Q: What does r²SCAN give for Sm2Pd5Cu5 (Pmmm, orthorhombic) (remark: 4f levels left out)?
A: The calculated energy band gap is 0.0 eV.

Q: What does HSE give for PtBe16Sn8Ge7As32 (P2, monoclinic)?
A: The calculated energy band gap is 0.0 eV.

Q: What does DD-RSH-CAM with spin-orbit coupling give for InSb3Se6 (P2_1/m, monoclinic)?
A: The calculated energy band gap is 0.8 eV.

Task: estimate the r2SCAN+rVV10 result for In4BiAs3 (P-43m).
Answer: calculated energy band gap 0.0 eV

Task: estimate the r2SCAN+U result for pyrochlore Lu2V2O7 (Fd-3m, cubic).
Answer: calculated energy band gap 0.6 eV

Q: What does r2SCANh give for Cu16NbP15N32 (I-4, tetragonal)?
A: The calculated energy band gap is 2.4 eV.

Task: estimate the HSE result for C12TeF10 (P2_1, monoclinic).
Answer: calculated energy band gap 3.7 eV

Q: What does r2SCAN+rVV10 give for TeSeO4 (Cc)?
A: The calculated energy band gap is 3.3 eV.

Task: estimate the PBE0 result for Ca7MgZr8(BO3)16 (R-3, rhombohedral).
Answer: calculated energy band gap 7.1 eV

Experiment gives SrTiO3 (perovskite) a band gap of 3.2 eV (n-type anode, band-gap light photon energy).
Q: What does HSE give for SrTiO3 (R3m, rhombohedral)?
A: The calculated energy band gap is 3.6 eV.

Q: What does HSE give for ordered Sb2Se2.625S0.375 (P-1, triclinic)?
A: The calculated energy band gap is 1.5 eV.

As measured, Ga2AsP (alloy, F-43m) has a band gap of 2.0 eV (300 K).
Q: What does HSE give for CuAu-ordered Ga2AsP (P-4m2)?
A: The calculated energy band gap is 1.9 eV.

Task: estimate the HSE result for Na2TeO4 (Pbcn, orthorhombic).
Answer: calculated energy band gap 4.0 eV

Q: What does r²SCAN give for Y7Sc24MoO48 (R-3)?
A: The calculated energy band gap is 1.7 eV.

Task: estimate the r2SCAN+rVV10 result for Zr5Sn3C (P6_3/mcm, hexagonal).
Answer: calculated energy band gap 0.0 eV

Q: What does HSE give for LiAg3Ir4(SO4)8 (C2/m, monoclinic)?
A: The calculated energy band gap is 3.6 eV.